Simulation summary

WC gives hafnium oxide (Pca21, no. 29) (biaxially strained by +0.8% in the (010) plane) a volume of 11.1 Å^3/atom. When unstrained HfO2 (P21/c) is measured, the volume is 11.53 Å³/atom (diffraction).

DFT-PBEsol gives AlNi (R-3m, no. 166) a volume of 12.2 Å^3/atom. In experiments on AlNi (Pm-3m), the volume is 11.96 Å³/atom (diffraction).

DFT (LDA) gives nickel phosphorus trisulfide (C2/m, no. 12) (biaxially strained by -0.5% in the (001) plane) a volume of 16.8 Å^3/atom.

SevenNet-l3i5 (machine-learned potential) gives Hf2WVO8 (Cmmm) a volume of 12.1 Å^3/atom.

EAM (force field) predicts that TiWAl4 (Amm2) (+1% uniaxial strain along [001]) has a volume of 17.1 Å^3/atom.

DFT-r2SCAN gives Nb3Co3SnGeSi2 (Pm) (+1% uniaxial strain along [100]) a volume of 15.5 Å^3/atom.

r2SCAN+D3(BJ) gives metatelluric acid (P212121, no. 19) a volume of 11.0 Å^3/atom.

DFT-PBE gives Au3CuSn2 (Immm, no. 71) (remark: doubtful: it relaxed to a cell whose proportions differ from the given one's by over 8%) a volume of 20.2 Å^3/atom.

optB88-vdW gives bismuth (P4/nmm, no. 129) (under 1.5 GPa pressure) a volume of 34.0 Å^3/atom. As measured, Bi (R-3m) at ambient pressure has a volume of 34.99 Å³/atom (4 K, diffraction).

DFT-PBE gives chromium arsenide (Pnma, no. 62) (biaxially strained by -1.6% in the (100) plane) a volume of 15.5 Å^3/atom. In experiments on unstrained CrAs (Pnma), the volume is 15.57 Å³/atom (diffraction).

DFT-PBEsol predicts that LiBiS2 (R-3m, no. 166) has a volume of 20.8 Å^3/atom.

DFT (LDA) gives Fe5Co2Ni3 (P2/m, no. 10) a volume of 10.5 Å^3/atom.

DFT-r2SCAN predicts that vacancy-ordered double perovskite rubidium hafnium chloride has a volume of 29.0 Å^3/atom.

DFT-PBEsol predicts that TaReS2Te2 (Imm2, no. 44) (biaxially strained by -1.5% in the (010) plane) has a volume of 21.9 Å^3/atom.

PET-OMat-S (machine-learned potential) gives CoPtGeSi (Pm, no. 6) a volume of 14.4 Å^3/atom.

DFT-PBE predicts that lanthanum aluminate (Imma, no. 74) has a volume of 11.1 Å^3/atom. Experimentally, LaAlO3 (Pm-3m) has a volume of 11.08 Å³/atom (diffraction).

RPBE+D3 gives AlBNP (P-6m2, no. 187) a volume of 14.5 Å^3/atom.

MEAM (force field) predicts that palladium (under 4.5 GPa pressure) has a volume of 14.4 Å^3/atom. In the lab, Pd (Fm-3m) at ambient pressure shows a volume of 14.75 Å³/atom (diffraction).

PET-OMAD-S (machine-learned potential) predicts that ordered Hg0.5Zn0.5S (P2, no. 3) (uniaxially strained by +1.2% along [001]) has a volume of 19.8 Å^3/atom.

PET-OMat-S (machine-learned potential) gives ordered InP0.5Sb0.5 (R-3m, no. 166) a volume of 25.1 Å^3/atom.

r2SCAN+rVV10 predicts that AlBAs2 (P-3m1, no. 164) has a volume of 15.9 Å^3/atom.

PW91 gives příbramite (CuSbSe2) (Pnma) (-1% biaxial strain in the (010) plane) a volume of 24.3 Å^3/atom.

DFT (LDA) predicts that hcp copper has a volume of 10.8 Å^3/atom. Experimentally, Cu (Fm-3m) has a volume of 11.60 Å³/atom (diffraction).

DFT (LDA) predicts that 3R-niobium disulfide has a volume of 18.0 Å^3/atom.

DFT-PBEsol predicts that Zn5S2Se2Te (R3m, no. 160) (biaxially strained by -0.8% in the (0001) plane) has a volume of 21.9 Å^3/atom.

DFT-PBEsol gives Pb2FeNbO6 (P4/mmm) (+1.6% uniaxial strain along [001]) a volume of 12.5 Å^3/atom.

PBE+D3(BJ) gives Al2AsP (R-3m) a volume of 16.8 Å^3/atom.

MACE-MPA-0 (machine-learned potential) predicts that ThGa2 (I41/amd, no. 141) (biaxially strained by +0.8% in the (001) plane) has a volume of 22.6 Å^3/atom. Experimentally, unstrained ThGa2 (I41/amd) has a volume of 22.10 Å³/atom (diffraction).

rev-vdW-DF2 gives HfSnSe2Te2 (Pm, no. 6) (biaxially strained by -1.2% in the (100) plane) a volume of 28.8 Å^3/atom.

PET-OMat-S (machine-learned potential) gives TiNbMo2 (Imm2, no. 44) (uniaxially strained by -1.6% along [100]) a volume of 16.4 Å^3/atom.

SevenNet-l3i5 (machine-learned potential) predicts that In2GaAl3Sb3As3 (Cm) has a volume of 28.5 Å^3/atom.

DFT-PBE gives BaSrZr2O6 (Pmm2, no. 25) a volume of 14.9 Å^3/atom.